Computed values

compound	space group	case	lab value	functional	remark	highest optical phonon frequency at Γ [1/cm]
hcp hafnium	-	(10$\bar{1}$0) plane strained biaxially by +1%, remaining dimensions unchanged	-	HSE06 hybrid DFT	without LO-TO splitting	96
Sc2Zn3Ge	R-3m	-	-	HSE06 hybrid DFT	without LO-TO splitting	275
orthorhombic Mg$_2$ZnSTe$_2$	Imm2	-	-	DFT (PBEsol)	without LO-TO splitting	325
tetragonal AgInI$_4$	I$\bar{4}$	at 3 GPa	-	HSE06 hybrid DFT	without LO-TO splitting	190
RbLi2SbBr6	R-3	+1.6% biaxial strain in the (0001) plane	-	vdW-DF-cx	without LO-TO splitting	295
trigonal ditantalum silicide (Ta$_2$Si)	P$\bar{3}$m1	-	-	r2SCAN meta-GGA	without LO-TO splitting	429
rhombohedral Ga$_2$PbBr$_6$	R3	(0001)-plane biaxial strain: -4.5%	-	SevenNet-0+D3(BJ) (machine-learned potential)	without LO-TO splitting	267
orthorhombic V$_2$Pd	Fmmm	-	-	HSE12s	without LO-TO splitting	324
rhombohedral Ni$_5$AuSn$_6$	R$\bar{3}$	at 4 GPa	-	PET-OMat-S (machine-learned potential)	without LO-TO splitting	264
orthorhombic molybdenum disilicide (MoSi$_2$)	Cmcm	-	MoSi2 (I4/mmm): highest zone-centre phonon 440 cm⁻¹ (Raman scattering)	vdW-DF2	without LO-TO splitting	308
tetragonal Mg$_2$Y$_6$Ga$_3$Si	I4mm	-	-	r2SCAN meta-GGA	without LO-TO splitting	239
hexagonal TiIrGe	P$\bar{6}$m2	uniaxial strain ∥ [0001]: -1.5%	-	HSE06 hybrid DFT	without LO-TO splitting	267
trigonal Pd$_3$AgCu$_2$	P$\bar{3}$m1	-	-	DFT (PBEsol)	without LO-TO splitting	253
orthorhombic BeCd$_3$Se$_2$Te$_2$	Pmm2	lattice fixed to that of BeMg$_3$Se$_2$Te$_2$	-	HSE06 hybrid DFT	without LO-TO splitting	464
MgCu2GeSe4	I-42m	+1.5% uniaxial strain along [001]	-	r2SCAN meta-GGA	without LO-TO splitting	293
hexagonal TaTiVN$_3$	P$\bar{6}$	-	-	SevenNet-0 (machine-learned potential)	without LO-TO splitting	574
Ga6Se5S	P3m1	at 3 GPa	-	rVV10	without LO-TO splitting	320
ilmenite-type magnesium metagermanate	R$\bar{3}$	(10$\bar{1}$0)-plane biaxial strain: +1.5%	unstrained MgGeO3 (R-3): highest zone-centre phonon 722 cm⁻¹ (powder, Raman and infrared spectroscopy)	DFT (PBEsol)	without LO-TO splitting	672
CaAlSbO	P63mc	-	-	DFT (PBEsol)	without LO-TO splitting	756
tetragonal Al$_3$P$_2$N	P$\bar{4}$m2	-	-	DFT (PBEsol)	without LO-TO splitting	595
tetragonal germanium selenide (GeSe)	I4/mmm	at 2 GPa	GeSe (gamma, hexagonal layered, P63mc) at ambient pressure: highest zone-centre phonon 269 cm⁻¹ (Raman spectroscopy)	optB88-vdW	without LO-TO splitting	190
Ga2Al3P2Sb3	R3m	at 6 GPa	-	DFT (PBEsol)	without LO-TO splitting	411
rhombohedral As$_2$SSe$_2$	R$\bar{3}$m	-	-	vdW-DF-cx	without LO-TO splitting	262
SbGaO2S	P4mm	-	-	vdW-DF2	without LO-TO splitting	462